First-principles data

formula & space group & system & experimental value & theory & cell volume per atom [A^3/atom] \\
\hline
tetragonal CuSrSeF & P4/nmm & uniaxial [110] strain of -1% & unstrained CuSrSeF (P4/nmm): volume 18.25 Å³/atom (diffraction) & r²SCAN & 18 \\
monoclinic ordered Hg$_{0.5}$Cd$_{0.5}$Se$_{0.75}$Te$_{0.25}$ & Pm & - & - & GGA-PBEsol & 30 \\
monoclinic Al$_3$Ta$_2$ & C2/m & - & - & GGA-PBEsol & 16 \\
InSb-IV & Cmcm & uniaxial [100] strain of +2.4% & unstrained InSb (F-43m): volume 33.98 Å³/atom (diffraction) & HSE12s & 29 \\
orthorhombic ordered ZrAl$_{0.5}$In$_{0.5}$ & Pmmm & - & - & GGA-PBEsol & 20 \\
trigonal ordered Mg$_{0.5}$Cd$_{0.25}$Hg$_{0.25}$Te & P3m1 & -1% isotropic strain within the (0001) plane & - & HSE06 & 34 \\
cubic Cu$_3$As & Pm-3m & - & Cu3As (P-3c1): volume 13.48 Å³/atom (diffraction) & r²SCAN & 23 \\
orthorhombic ordered Zr$_{0.5}$Ti$_{0.5}$WN & Amm2 & - & - & optB86b-vdW & 13 \\
monoclinic ordered In$_{0.5}$Ga$_{0.25}$Al$_{0.25}$As & Pm & - & - & MACE-MPA-0 (machine-learned potential) & 27 \\
CsGaTe2 & C2/c & - & - & GGA-PBEsol & 39 \\
orthorhombic Pd$_2$CaAs$_2$P$_2$ & Immm & - & - & PET-MAD-S 1.6 (machine-learned potential) & 21 \\
tetragonal K$_2$RbH$_2$F & I4/mmm & - & - & GGA-PBEsol & 22 \\